formula; space group; case; theory; remark; volume [Å³/atom]; experimental value
MgAl2CSi; P3m1; at 3 GPa; DFT (r2SCAN); -; 14.6; -
Li4AgF5; C2/m; +0.75% biaxial strain in the (001) plane; PET-MAD-S 1.6+D3(BJ) (machine-learned potential); -; 9.6; -
fcc iron; -; -; MACE-MPA-0 (machine-learned potential); not the ground state; 10.3; volume 11.58 Å³/atom (diffraction)
SrZn2Sb2; P-3m1; at 2 GPa; PET-MAD-S 1.6 (machine-learned potential); -; 26.1; SrZn2Sb2 (P-3m1) at ambient pressure: volume 27.06 Å³/atom (diffraction)
NbWV2Se8; Imm2; -; DFT (PBEsol); -; 20.9; -
Sc2AsPO8; I-4m2; +1% uniaxial strain along [100]; DFT (PBE); -; 11.5; -
Ca2TiSiO6; P4/mmm; P4/mmm order with 67% unlike pairs; DFT (PBE); -; 10.5; Ca2TiSiO6 (Fm-3m): volume 10.17 Å³/atom (diffraction)
NaLiB2F8; Amm2; -0.5% biaxial strain in the (010) plane; DFT (PBEsol); -; 11.3; -
Zn2GaIn3O8; R-3m; -2.4% biaxial strain in the (0001) plane; PET-OMat-S (machine-learned potential); -; 12.3; -
AlBN2; Pmma; at 1.5 GPa; rev-vdW-DF2; -; 11.1; -
Ta7NbC2N2; Pm; -1.2% biaxial strain in the (010) plane; MACE-MPA-0 (machine-learned potential); -; 13.4; -
AgBSi; P63/mmc; -; DFT (PBEsol); -; 13.7; -